Relaxed structures from a DFT study of As on O's site in YOF (R-3m)

They can include metastable forms and reference structures, such as a clean host or a free molecule. Learned potentials proposed many of the starting structures, and made any amorphous part.

A periodic cell (AsF22O21Y22, charge +3), relaxed in HSE06 with forces of up to 0.13 eV/Å left:
66
Lattice="7.5924 -6.5752 0 -7.5924 -2.1917 6.2998 -1.8981 -7.6711 -6.2998" pbc="T T T"
F -0.046 -8.721 -5.617
Y 3.497 -13.358 -4.574
Y 1.915 -9.867 -4.581
F -1.914 -7.686 -4.209
O 0.007 -10.936 -4.089
O 1.997 -7.689 -4.026
O 3.587 -11.213 -3.867
As 5.469 -11.512 -3.745
O 5.612 -9.959 -2.742
O -0.006 -13.106 -2.357
O -1.904 -9.769 -2.416
O 0.052 -6.655 -2.362
O 1.889 -9.857 -2.298
O -3.883 -6.811 -2.293
O -5.748 -9.88 -2.248
Y 0.001 -10.904 -1.868
Y -3.826 -10.923 -1.78
Y -5.787 -7.712 -1.71
Y 1.953 -7.695 -1.737
Y -1.907 -7.63 -1.676
Y 0.078 -4.455 -1.747
Y 3.641 -11.062 -1.618
F -1.841 -12.019 -0.782
F 3.942 -8.882 -0.782
F -0.141 -2.269 -0.808
F 1.886 -12.117 -0.703
F -0.049 -8.725 -0.703
F 1.858 -5.502 -0.722
F -1.915 -5.348 -0.707
F -5.682 -12.056 -0.635
F -3.736 -8.896 -0.599
F -7.792 -8.566 -0.517
F 0.208 -10.817 0.561
F 1.953 -7.722 0.608
F -1.916 -7.546 0.614
F -5.645 -7.699 0.692
F 5.676 -7.691 0.696
F 3.778 -4.479 0.66
F -3.845 -4.41 0.706
F 0 -4.373 0.66
F -3.713 -11.065 0.754
Y -1.642 -11.516 1.35
Y -7.37 -8.799 1.721
Y 3.757 -8.837 1.745
Y -3.763 -8.679 1.741
Y 0.122 -8.638 1.714
Y -1.919 -5.467 1.733
Y 1.869 -5.457 1.699
Y -0.025 -2.304 1.657
Y -5.64 -5.469 1.77
O 1.896 -9.873 2.324
O -1.805 -9.628 2.27
O 3.652 -6.679 2.293
O -7.526 -6.559 2.253
O -3.791 -6.557 2.319
O 0.004 -6.527 2.255
O -1.921 -3.293 2.282
O 0.045 -8.717 3.997
O -5.684 -5.486 4.033
O -1.899 -5.46 3.997
O -3.733 -8.733 4.053
Y -1.862 -9.767 4.525
Y 0.004 -6.529 4.465
Y -3.775 -6.537 4.576
Y -5.719 -3.313 4.566
F -1.698 -7.602 5.752

A periodic cell (AsF22O21Y22, charge +2, net moment 1 μB), relaxed in HSE06:
66
Lattice="7.5924 -6.5752 0 -7.5924 -2.1917 6.2998 -1.8981 -7.6711 -6.2998" pbc="T T T"
F -0.248 -8.624 -5.401
Y 3.51 -13.078 -4.816
Y 1.881 -9.842 -4.554
O 3.708 -10.972 -4.066
O 0.013 -11.001 -4.01
As -1.924 -6.176 -3.14
O -3.769 -6.655 -2.46
O -1.886 -9.807 -2.373
O -0.019 -6.669 -2.422
O 0.001 -13.184 -2.326
O -5.666 -9.851 -2.331
O 1.934 -9.839 -2.286
O 5.693 -9.798 -2.277
Y 0.053 -11.016 -1.762
Y 3.843 -10.945 -1.753
Y -5.703 -7.684 -1.836
Y 5.725 -7.671 -1.75
Y -0.034 -4.381 -1.781
Y -3.822 -10.982 -1.741
Y 1.931 -7.688 -1.744
Y -1.865 -7.96 -1.301
F 1.954 -12.087 -0.795
F -1.87 -11.973 -0.765
F -7.499 -8.792 -0.736
F 1.811 -5.527 -0.749
F 0.018 -2.224 -0.684
F -5.802 -11.948 -0.621
F -3.79 -8.81 -0.642
F 0.03 -8.826 -0.63
F 3.89 -8.706 -0.628
F -1.925 -5.597 -0.488
F -1.894 -14.214 0.497
F -5.602 -7.637 0.602
F 3.678 -4.348 0.589
F -3.757 -10.991 0.682
F 0.042 -10.991 0.677
F 1.87 -7.705 0.667
F -3.834 -4.362 0.665
F -0.004 -4.392 0.681
F -1.881 -7.756 0.863
F -1.644 -0.958 0.877
Y -7.315 -8.692 1.514
Y -1.893 -12.1 1.728
Y 3.791 -8.797 1.73
Y -5.673 -5.452 1.715
Y 1.817 -5.522 1.705
Y 0.001 -2.369 1.699
Y -3.743 -8.815 1.798
Y 0.043 -8.803 1.808
Y -1.941 -5.495 1.785
O -5.639 -9.856 2.25
O -7.522 -6.593 2.235
O 3.729 -6.573 2.199
O -1.857 -9.912 2.31
O 1.924 -9.862 2.322
O -3.817 -6.595 2.29
O -0.034 -6.579 2.295
O -1.903 -3.325 2.288
O -3.802 -8.79 4.004
O 0.021 -8.756 4.032
O -5.723 -5.478 3.985
O -1.958 -5.472 4.05
Y -3.863 -6.583 4.511
Y -0.018 -6.554 4.536
Y -5.694 -3.297 4.544
F -1.977 -7.689 5.558

A periodic cell (AsF22O21Y22, charge +1), relaxed in HSE06 with forces of up to 0.16 eV/Å left:
66
Lattice="7.5924 -6.5752 0 -7.5924 -2.1917 6.2998 -1.8981 -7.6711 -6.2998" pbc="T T T"
F -0.178 -8.67 -5.407
Y 3.393 -12.824 -4.874
Y 1.784 -9.756 -4.548
O -0.022 -11.048 -4.007
O 3.68 -10.851 -4.037
O 1.953 -7.62 -4.006
As -2.213 -7.509 -3.968
O -3.466 -6.749 -2.66
O 0.008 -13.214 -2.282
O 1.837 -9.85 -2.324
O 5.716 -9.911 -2.323
O -5.663 -9.814 -2.349
O -1.839 -9.926 -2.233
O 0.089 -6.576 -2.215
Y 3.826 -10.927 -1.811
Y -5.655 -7.702 -1.825
Y -3.783 -10.953 -1.711
Y 0.023 -11.025 -1.745
Y 1.953 -7.68 -1.722
Y 5.718 -7.719 -1.744
Y 0.028 -4.391 -1.749
Y -1.695 -7.778 -1.429
F 2.121 -12.156 -0.901
F 3.724 -8.867 -0.81
F -1.879 -11.988 -0.717
F -3.75 -8.677 -0.69
F -2.008 -5.566 -0.668
F 1.932 -5.508 -0.685
F 0.066 -2.255 -0.667
F -5.756 -11.85 -0.645
F -7.524 -8.783 -0.649
F 0.074 -8.817 -0.578
F -1.994 -14.039 0.532
F 5.53 -7.897 0.495
F 3.585 -4.161 0.512
F 0.123 -11.039 0.635
F -5.637 -7.605 0.644
F -0.062 -4.496 0.647
F -3.772 -10.908 0.673
F 1.926 -7.695 0.706
F -3.816 -4.36 0.697
F -1.854 -7.707 0.815
Y -1.884 -12.064 1.699
Y -3.738 -8.796 1.749
Y 3.825 -8.765 1.715
Y -7.385 -8.623 1.746
Y 1.81 -5.534 1.736
Y -5.654 -5.44 1.742
Y 0.047 -8.797 1.811
Y -1.936 -5.508 1.779
Y -0.034 -2.443 1.756
O 3.749 -6.484 2.22
O -1.835 -9.909 2.277
O 1.92 -9.853 2.336
O -3.799 -6.593 2.276
O -0.027 -6.596 2.323
O -7.547 -6.539 2.297
O -1.91 -3.359 2.334
O -3.755 -8.79 3.982
O -5.674 -5.472 3.989
O 0.007 -8.775 4.054
O -1.933 -5.48 4.05
Y -3.829 -6.593 4.489
Y 0 -6.573 4.583
Y -5.68 -3.269 4.572
F -1.98 -7.685 5.56

A periodic cell (AsF22O21Y22, net moment 1 μB), relaxed in HSE06:
66
Lattice="7.5924 -6.5752 0 -7.5924 -2.1917 6.2998 -1.8981 -7.6711 -6.2998" pbc="T T T"
F 0.28 -8.834 -5.785
Y 1.837 -9.781 -4.556
Y 3.478 -12.879 -4.532
As -1.93 -7.689 -4.441
O -0.029 -11.056 -4.024
O 3.737 -10.813 -3.972
O -1.92 -9.804 -2.392
O -0.014 -13.169 -2.284
O 5.703 -9.865 -2.292
O -5.677 -9.829 -2.302
O 1.804 -9.828 -2.335
O -3.878 -6.508 -2.295
O 0.036 -6.525 -2.305
Y -0.034 -10.936 -1.769
Y -5.703 -7.661 -1.751
Y 0.018 -4.362 -1.771
Y -3.787 -10.965 -1.727
Y 3.759 -10.902 -1.724
Y 1.896 -7.657 -1.726
Y 5.71 -7.684 -1.699
Y -1.909 -7.613 -1.664
F -5.563 -12.085 -0.799
F 3.634 -8.816 -0.761
F 1.859 -11.983 -0.696
F -1.897 -11.901 -0.744
F -3.749 -8.753 -0.706
F -0.051 -8.729 -0.693
F -1.954 -5.499 -0.707
F 1.928 -5.497 -0.688
F 0.103 -2.292 -0.679
F -7.542 -8.715 -0.628
F 5.566 -8.171 0.499
F -1.948 -13.988 0.579
F -5.556 -7.582 0.626
F -0.046 -4.587 0.622
F 3.683 -4.269 0.644
F -3.792 -10.915 0.693
F 0.007 -10.913 0.687
F -1.891 -7.68 0.7
F 1.872 -7.696 0.691
F -3.793 -4.389 0.688
Y -1.896 -12.019 1.74
Y 3.81 -8.788 1.748
Y -7.279 -8.559 1.732
Y 1.846 -5.559 1.749
Y -5.646 -5.408 1.734
Y -0.076 -2.59 1.665
Y -3.716 -8.779 1.766
Y 0.027 -8.793 1.772
Y -1.922 -5.583 1.789
O -1.861 -9.855 2.313
O 1.919 -9.851 2.307
O -5.605 -9.799 2.316
O -3.796 -6.594 2.312
O -0.003 -6.632 2.323
O 3.743 -6.575 2.258
O -7.531 -6.474 2.28
O -1.952 -3.454 2.362
O -3.753 -8.778 4.019
O -1.853 -5.576 4.037
O -5.654 -5.478 3.992
O 0.022 -8.793 4.059
Y -3.786 -6.589 4.563
Y 0.016 -6.605 4.61
Y -5.652 -3.299 4.587
F -1.959 -7.75 5.738

A periodic cell (AsF22O21Y22, charge -1), relaxed in HSE06:
66
Lattice="7.5924 -6.5752 0 -7.5924 -2.1917 6.2998 -1.8981 -7.6711 -6.2998" pbc="T T T"
F 0.085 -9.411 -5.829
Y 1.861 -9.83 -4.554
Y 3.422 -13.062 -4.536
As -1.892 -7.637 -4.55
O 3.754 -10.93 -4.052
O 1.938 -7.63 -4.022
O 0.038 -11.135 -3.886
O -5.674 -9.891 -2.319
O -1.875 -9.881 -2.315
O 5.635 -9.866 -2.313
O 1.84 -9.844 -2.334
O -3.914 -6.554 -2.274
O 0.048 -6.498 -2.269
O -0.051 -13.22 -2.178
Y 3.754 -10.956 -1.766
Y -3.777 -10.944 -1.772
Y -1.906 -7.655 -1.814
Y -0.015 -10.978 -1.685
Y -5.721 -7.708 -1.689
Y 1.887 -7.665 -1.735
Y 5.68 -7.686 -1.687
Y -0.009 -4.346 -1.7
F 3.648 -8.891 -0.755
F -5.477 -12.069 -0.72
F 1.861 -11.972 -0.65
F -1.99 -11.894 -0.718
F -3.78 -8.776 -0.7
F -0.03 -8.736 -0.685
F -1.945 -5.485 -0.716
F 1.915 -5.499 -0.684
F -7.349 -8.939 -0.556
F -0.221 -2.302 -0.619
F -1.37 -13.824 0.486
F 5.132 -7.496 0.486
F -0.021 -10.918 0.713
F -1.918 -7.665 0.718
F 1.867 -7.694 0.685
F -5.559 -7.53 0.681
F -0.001 -4.557 0.679
F -3.8 -4.401 0.713
F 3.635 -4.343 0.671
F -3.78 -10.896 0.764
Y -1.904 -12.028 1.748
Y 3.785 -8.774 1.741
Y -3.738 -8.765 1.772
Y -0.008 -8.774 1.781
Y -7.329 -8.465 1.776
Y 1.824 -5.575 1.81
Y -1.929 -5.531 1.751
Y -5.651 -5.384 1.793
Y 0.088 -2.524 1.754
O -1.913 -3.328 2.243
O -1.875 -9.838 2.335
O 1.884 -9.832 2.324
O -3.806 -6.564 2.347
O -0.03 -6.631 2.34
O 3.631 -6.613 2.395
O -7.504 -6.388 2.411
O -3.776 -8.759 4.031
O -1.863 -5.477 3.957
O 0.004 -8.78 4.085
O -5.659 -5.425 4.083
Y -0.037 -6.582 4.638
Y -3.787 -6.545 4.586
Y -5.671 -3.268 4.624
F -1.915 -7.456 5.684

A periodic cell (AsF22O21Y22, charge +7), relaxed in DD-RSH-CAM with forces of up to 0.14 eV/Å left:
66
Lattice="7.5924 -6.5752 0 -7.5924 -2.1917 6.2998 -1.8981 -7.6711 -6.2998" pbc="T T T"
F 0.019 -8.815 -5.619
Y 3.535 -13.309 -4.804
Y -1.942 -9.924 -4.562
Y 1.838 -9.867 -4.623
F -1.922 -7.522 -4.574
O 4.407 -11.229 -4.549
O 0.012 -10.913 -4.026
O 1.898 -7.72 -3.857
O 1.904 -14.236 -3.833
As -1.913 -5.176 -3.429
O -3.158 -6.183 -2.671
O -0.64 -6.167 -2.671
O 5.714 -10.33 -2.478
O 2.085 -10.014 -2.373
O -1.897 -9.675 -2.365
O -0.029 -13.09 -2.28
O -5.778 -9.886 -2.214
Y 0.025 -10.905 -1.854
Y -3.862 -10.936 -1.785
Y 2.171 -7.809 -1.652
Y -5.912 -7.757 -1.642
Y 3.736 -10.956 -1.368
Y -1.883 -7.717 -1.449
Y 0.096 -4.365 -1.364
F -1.917 -11.926 -0.864
F 0.128 -8.531 -0.896
F 3.987 -8.839 -0.799
F -3.872 -8.436 -0.796
F 2.087 -12.244 -0.7
F -5.756 -12.114 -0.687
F 1.72 -5.692 -0.745
F -0.138 -2.236 -0.715
F -7.715 -8.707 -0.645
F -1.899 -5.474 -0.459
F 0.088 -10.888 0.564
F -3.865 -10.807 0.636
F -1.869 -7.771 0.75
F 2.04 -7.74 0.729
F 5.614 -7.69 0.71
F 3.748 -4.435 0.692
F -5.75 -7.686 0.831
F -3.851 -4.332 0.806
F 0.056 -4.341 0.811
Y -1.897 -11.615 1.269
Y -7.377 -8.965 1.533
O -0.708 -13.483 1.688
Y -5.625 -5.444 1.733
Y -3.789 -8.684 1.831
Y 0.092 -8.708 1.786
Y -1.897 -5.471 1.834
Y 1.891 -5.489 1.805
Y 3.773 -8.783 1.864
O 1.893 -9.917 2.337
O 0.018 -6.557 2.294
O -3.809 -6.534 2.309
O -1.901 -3.271 2.327
O -1.865 -9.816 2.361
O -5.855 -5.596 3.941
O 0.04 -8.728 3.999
O -1.931 -5.457 4.037
O -3.73 -8.715 4.06
Y -3.807 -6.522 4.539
Y -0.023 -6.521 4.469
Y -5.742 -3.346 4.537
Y -1.821 -9.704 4.569
F -1.785 -7.633 5.622

A periodic cell (AsF22O21Y22, charge +6, net moment 1 μB), relaxed in DD-RSH-CAM with forces of up to 0.14 eV/Å left:
66
Lattice="7.5924 -6.5752 0 -7.5924 -2.1917 6.2998 -1.8981 -7.6711 -6.2998" pbc="T T T"
F 0.063 -8.785 -5.643
Y 3.594 -13.276 -4.754
Y -1.918 -9.966 -4.566
Y 1.906 -9.865 -4.621
O 4.258 -11.045 -4.517
F -1.905 -7.741 -4.471
O 0.046 -10.92 -4.047
O 1.919 -14.23 -3.853
O 1.9 -7.699 -3.866
As -1.9 -5.213 -3.508
O -3.247 -6.213 -2.61
O -0.558 -6.206 -2.614
O 5.698 -10.404 -2.475
O 2.065 -9.988 -2.362
O -0.023 -13.091 -2.311
O -1.886 -9.731 -2.349
O -5.787 -9.878 -2.227
Y 0.034 -10.908 -1.856
Y -3.853 -10.928 -1.784
Y 2.153 -7.793 -1.661
Y -5.896 -7.744 -1.655
Y -1.889 -7.712 -1.494
Y 3.736 -10.972 -1.402
Y 0.076 -4.379 -1.409
F 0.125 -8.509 -0.895
F -1.917 -11.971 -0.84
F 3.986 -8.831 -0.828
F -3.871 -8.467 -0.838
F 2.022 -12.214 -0.695
F -5.72 -12.103 -0.688
F 1.744 -5.665 -0.736
F -0.155 -2.233 -0.722
F -7.738 -8.651 -0.62
F -1.907 -5.49 -0.447
F 0.054 -10.778 0.526
F -3.845 -10.725 0.603
F -1.892 -7.781 0.728
F 2.039 -7.739 0.722
F 5.588 -7.664 0.696
F 3.772 -4.457 0.677
F -5.728 -7.723 0.797
F 0.056 -4.354 0.781
F -3.879 -4.33 0.784
Y -1.895 -11.598 1.299
Y -7.407 -8.927 1.566
Y -5.708 -5.459 1.738
O -0.486 -13.252 1.788
Y 3.77 -8.783 1.847
Y -3.796 -8.672 1.83
Y 0.082 -8.7 1.776
Y -1.926 -5.47 1.816
Y 1.911 -5.485 1.774
O 1.875 -9.918 2.334
O -3.845 -6.523 2.304
O 0.011 -6.545 2.269
O -1.91 -3.274 2.314
O -1.869 -9.794 2.389
O 0.048 -8.711 3.999
O -5.84 -5.571 3.967
O -1.936 -5.458 4.019
O -3.729 -8.69 4.071
Y -0.018 -6.503 4.445
Y -3.819 -6.505 4.543
Y -5.743 -3.339 4.543
Y -1.824 -9.67 4.597
F -1.726 -7.61 5.659

A periodic cell (AsF22O21Y22, charge +5), relaxed in DD-RSH-CAM with forces of up to 0.18 eV/Å left:
66
Lattice="7.5924 -6.5752 0 -7.5924 -2.1917 6.2998 -1.8981 -7.6711 -6.2998" pbc="T T T"
F 0.025 -8.824 -5.674
Y 3.617 -13.141 -4.561
Y 1.897 -9.914 -4.576
Y -1.93 -9.962 -4.528
F -1.797 -7.763 -4.209
O 3.818 -10.87 -4.147
O 0.001 -10.945 -4.01
O 1.967 -7.702 -3.898
As -1.565 -5.286 -3.445
O 5.927 -10.364 -2.559
O -0.26 -6.164 -2.622
O -0.001 -13.11 -2.313
O -5.735 -9.856 -2.302
O 1.927 -9.918 -2.276
O -1.936 -9.795 -2.303
O -3.814 -6.607 -2.308
Y -3.864 -10.956 -1.783
Y -0.003 -10.942 -1.787
Y -5.73 -7.671 -1.755
Y 3.696 -11.021 -1.682
Y 2.113 -7.775 -1.665
Y -2.018 -7.739 -1.528
Y 0.165 -4.313 -1.345
F 4.036 -8.84 -0.937
F 0.038 -8.478 -0.872
F -5.735 -12.077 -0.735
F -1.968 -12.076 -0.733
F 1.881 -12.079 -0.674
F -7.668 -8.736 -0.699
F -3.835 -8.703 -0.676
F 1.808 -5.603 -0.68
F -0.126 -2.194 -0.686
F -1.868 -5.522 -0.592
F -3.889 -10.804 0.61
F -0.08 -10.815 0.616
F 2.017 -7.783 0.643
F 3.777 -4.436 0.65
F -3.841 -4.346 0.631
F -5.686 -7.693 0.743
F -1.915 -7.745 0.72
F 5.671 -7.599 0.756
F 0.028 -4.354 0.809
Y -2.071 -11.676 1.44
Y -7.279 -9.013 1.446
O -0.535 -13.411 1.602
Y 0.052 -8.727 1.73
Y -5.654 -5.413 1.654
Y 3.805 -8.771 1.763
Y -3.776 -8.67 1.819
Y -1.926 -5.479 1.755
Y 1.92 -5.489 1.766
O 0.019 -6.567 2.232
O 1.904 -9.896 2.269
O 3.76 -6.577 2.321
O -3.842 -6.505 2.275
O -1.916 -3.302 2.287
O -1.922 -9.808 2.409
O -5.819 -5.531 3.926
O 0.044 -8.724 3.955
O -1.92 -5.492 3.977
O -3.72 -8.645 4.099
Y 0.019 -6.519 4.421
Y -3.815 -6.479 4.532
Y -5.703 -3.29 4.478
Y -1.824 -9.616 4.654
F -1.563 -7.561 5.8

A periodic cell (AsF22O21Y22, charge +4, net moment 1 μB), relaxed in DD-RSH-CAM with forces of up to 0.22 eV/Å left:
66
Lattice="7.5924 -6.5752 0 -7.5924 -2.1917 6.2998 -1.8981 -7.6711 -6.2998" pbc="T T T"
F -0.015 -8.749 -5.609
Y 3.565 -13.269 -4.6
Y -1.924 -9.975 -4.619
Y 1.903 -9.887 -4.607
F -1.894 -7.734 -4.164
O 3.899 -10.99 -4.089
O 0.004 -10.942 -4.062
O 2.022 -7.724 -4.004
As 5.722 -11.578 -3.602
O 5.702 -10.097 -2.614
O -1.921 -9.794 -2.377
O -3.848 -6.618 -2.351
O 0.005 -13.115 -2.344
O -5.763 -9.851 -2.281
O 1.922 -9.91 -2.339
O 0.072 -6.639 -2.35
Y -3.852 -10.91 -1.812
Y -0.006 -10.922 -1.835
Y -5.739 -7.675 -1.733
Y 1.967 -7.701 -1.732
Y 5.728 -7.525 -1.729
Y 3.652 -11.016 -1.608
Y -1.899 -7.658 -1.646
Y 0.153 -4.455 -1.603
F 3.944 -8.84 -0.819
F -0.12 -2.251 -0.774
F -5.711 -12.061 -0.684
F -1.892 -12.077 -0.747
F 1.871 -12.082 -0.675
F -0.008 -8.753 -0.724
F -3.798 -8.713 -0.699
F 1.911 -5.492 -0.676
F -1.901 -5.426 -0.676
F -7.785 -8.61 -0.531
F -3.804 -10.867 0.595
F 0.017 -10.879 0.634
F 1.951 -7.728 0.625
F -1.905 -7.621 0.641
F -5.703 -7.689 0.741
F 5.689 -7.63 0.699
F -3.862 -4.377 0.67
F 0.018 -4.37 0.675
F 3.821 -4.415 0.704
Y -1.915 -11.531 1.376
Y -7.339 -8.908 1.697
Y 3.755 -8.798 1.734
Y 0.078 -8.678 1.701
Y -3.784 -8.637 1.746
Y -1.922 -5.462 1.723
Y 1.891 -5.473 1.721
Y -5.69 -5.446 1.736
O -7.693 -6.634 2.24
O 0.009 -6.54 2.235
O 1.885 -9.88 2.297
O -1.879 -9.684 2.309
O 3.719 -6.627 2.292
O -3.82 -6.511 2.29
O -1.929 -3.28 2.253
O -3.738 -8.686 4.046
O 0.026 -8.726 3.973
O -5.729 -5.5 3.991
O -1.904 -5.448 3.967
Y 0.01 -6.529 4.426
Y -3.776 -6.505 4.548
Y -5.727 -3.294 4.537
F -1.685 -7.574 5.731

A periodic cell (AsF22O21Y22, charge +3), relaxed in DD-RSH-CAM with forces of up to 0.18 eV/Å left:
66
Lattice="7.5924 -6.5752 0 -7.5924 -2.1917 6.2998 -1.8981 -7.6711 -6.2998" pbc="T T T"
F -0.049 -8.715 -5.623
Y 3.5 -13.373 -4.564
Y 1.912 -9.862 -4.583
F -1.918 -7.712 -4.203
O 0.01 -10.934 -4.091
O 1.992 -7.689 -4.023
O 3.581 -11.225 -3.854
As 5.434 -11.493 -3.759
O 5.604 -9.982 -2.761
O -0.006 -13.102 -2.361
O -1.904 -9.776 -2.423
O 0.051 -6.657 -2.355
O 1.889 -9.857 -2.302
O -3.886 -6.822 -2.282
O -5.746 -9.882 -2.247
Y 0 -10.901 -1.871
Y -3.823 -10.922 -1.781
Y 0.077 -4.459 -1.757
Y -5.789 -7.712 -1.706
Y 1.948 -7.692 -1.737
Y -1.908 -7.638 -1.675
Y 3.635 -11.064 -1.607
F -1.833 -11.999 -0.786
F 3.946 -8.884 -0.794
F -0.154 -2.27 -0.825
F 1.894 -12.117 -0.703
F -0.054 -8.726 -0.701
F 1.853 -5.498 -0.723
F -1.919 -5.349 -0.713
F -5.676 -12.06 -0.631
F -3.726 -8.909 -0.591
F -0.196 -15.129 -0.515
F 0.215 -10.813 0.559
F 1.951 -7.729 0.606
F -1.921 -7.537 0.611
F -5.645 -7.708 0.695
F 5.673 -7.693 0.702
F 3.786 -4.488 0.665
F -3.844 -4.407 0.706
F 0.001 -4.366 0.658
F -3.704 -11.07 0.764
Y -1.63 -11.497 1.347
Y -7.381 -8.792 1.73
Y 3.757 -8.839 1.746
Y -3.767 -8.676 1.742
Y 0.125 -8.633 1.714
Y -1.916 -5.467 1.732
Y 1.872 -5.454 1.695
Y -0.025 -2.306 1.654
Y -5.636 -5.469 1.77
O 1.898 -9.872 2.327
O -1.803 -9.616 2.277
O 3.65 -6.684 2.295
O -7.508 -6.56 2.26
O -3.789 -6.554 2.321
O 0.009 -6.524 2.252
O -1.922 -3.294 2.283
O 0.05 -8.71 3.998
O -5.68 -5.482 4.033
O -1.896 -5.461 3.997
O -3.735 -8.728 4.053
Y -1.863 -9.751 4.529
Y 0.007 -6.525 4.459
Y -3.777 -6.534 4.578
Y -5.717 -3.314 4.565
F -1.702 -7.618 5.748

A periodic cell (AsF22O21Y22, charge +2, net moment 1 μB), relaxed in DD-RSH-CAM with forces of up to 0.19 eV/Å left:
66
Lattice="7.5924 -6.5752 0 -7.5924 -2.1917 6.2998 -1.8981 -7.6711 -6.2998" pbc="T T T"
F -0.25 -8.62 -5.389
Y 3.505 -13.068 -4.818
Y 1.878 -9.84 -4.557
O 3.701 -10.96 -4.068
O 0.012 -11.003 -4.008
As -1.93 -6.196 -3.126
O -3.762 -6.643 -2.467
O -1.886 -9.82 -2.372
O -0.028 -6.662 -2.423
O 0.002 -13.188 -2.329
O -5.665 -9.851 -2.335
O 1.93 -9.834 -2.29
O 5.695 -9.801 -2.278
Y 0.051 -11.021 -1.761
Y 3.835 -10.941 -1.757
Y -5.704 -7.684 -1.835
Y 5.723 -7.674 -1.752
Y -0.027 -4.382 -1.787
Y -3.82 -10.986 -1.739
Y 1.933 -7.687 -1.742
Y -1.861 -7.99 -1.28
F 1.955 -12.088 -0.809
F -1.869 -11.972 -0.774
F 1.81 -5.53 -0.758
F -7.493 -8.796 -0.731
F 0.019 -2.227 -0.686
F -5.806 -11.939 -0.62
F -3.786 -8.811 -0.639
F 0.031 -8.827 -0.624
F 3.892 -8.706 -0.626
F -1.929 -5.609 -0.473
F -1.896 -14.193 0.485
F -5.609 -7.638 0.601
F 3.681 -4.352 0.581
F -3.757 -10.987 0.683
F 0.049 -10.991 0.676
F 1.869 -7.703 0.67
F -3.838 -4.359 0.665
F 0.001 -4.389 0.681
F -1.881 -7.768 0.874
F -1.642 -0.953 0.884
Y -7.317 -8.683 1.516
Y -1.893 -12.097 1.723
Y 3.794 -8.798 1.728
Y -5.669 -5.45 1.71
Y 1.819 -5.52 1.7
Y 0.001 -2.372 1.694
Y -3.747 -8.818 1.797
Y 0.043 -8.806 1.811
Y -1.939 -5.496 1.785
O -7.517 -6.581 2.235
O 3.731 -6.571 2.202
O -5.645 -9.852 2.253
O -1.858 -9.911 2.316
O 1.927 -9.86 2.325
O -3.816 -6.596 2.291
O -0.032 -6.58 2.292
O -1.902 -3.328 2.289
O -3.802 -8.79 4.002
O 0.02 -8.755 4.032
O -5.72 -5.473 3.98
O -1.961 -5.475 4.053
Y -3.865 -6.584 4.509
Y -0.018 -6.55 4.533
Y -5.694 -3.295 4.542
F -1.981 -7.693 5.561

A periodic cell (AsF22O21Y22, charge +1), relaxed in DD-RSH-CAM with forces of up to 0.11 eV/Å left:
66
Lattice="7.5924 -6.5752 0 -7.5924 -2.1917 6.2998 -1.8981 -7.6711 -6.2998" pbc="T T T"
F -0.164 -8.678 -5.396
Y 3.383 -12.807 -4.87
Y 1.781 -9.753 -4.548
O -0.024 -11.054 -4.006
O 3.676 -10.843 -4.03
O 1.957 -7.618 -4.005
As -2.234 -7.498 -3.954
O -3.459 -6.751 -2.669
O -5.661 -9.81 -2.354
O 0.003 -13.219 -2.283
O 5.715 -9.912 -2.325
O 1.828 -9.845 -2.328
O -1.836 -9.929 -2.231
O 0.096 -6.574 -2.208
Y 3.823 -10.915 -1.807
Y -5.663 -7.704 -1.822
Y -3.777 -10.953 -1.708
Y 0.017 -11.026 -1.744
Y 1.953 -7.678 -1.719
Y 5.719 -7.721 -1.747
Y 0.03 -4.393 -1.747
Y -1.696 -7.777 -1.422
F 2.132 -12.162 -0.929
F 3.712 -8.872 -0.822
F -1.878 -11.983 -0.722
F -3.746 -8.669 -0.691
F -2.013 -5.572 -0.665
F 1.94 -5.506 -0.683
F 0.074 -2.262 -0.673
F -5.756 -11.835 -0.645
F -7.522 -8.788 -0.646
F 0.063 -8.809 -0.57
F -2.006 -14.014 0.516
F 5.52 -7.944 0.473
F 3.595 -4.151 0.505
F 0.134 -11.047 0.632
F -5.643 -7.603 0.648
F -3.764 -10.899 0.671
F 1.929 -7.696 0.711
F -0.061 -4.494 0.651
F -3.823 -4.359 0.706
F -1.855 -7.708 0.814
Y -1.881 -12.06 1.697
Y -3.734 -8.797 1.747
Y 3.825 -8.769 1.716
Y -7.376 -8.624 1.744
Y 1.805 -5.537 1.733
Y -5.653 -5.444 1.746
Y 0.047 -8.795 1.81
Y -1.934 -5.51 1.779
Y -0.03 -2.451 1.751
O 3.748 -6.476 2.22
O -1.83 -9.909 2.277
O 1.917 -9.856 2.34
O -3.796 -6.594 2.279
O -0.028 -6.598 2.323
O -7.545 -6.543 2.301
O -1.905 -3.364 2.337
O -3.752 -8.793 3.979
O -5.67 -5.473 3.987
O 0.008 -8.775 4.055
O -1.934 -5.482 4.05
Y -3.828 -6.597 4.489
Y -0.004 -6.572 4.584
Y -5.677 -3.27 4.572
F -1.992 -7.686 5.574
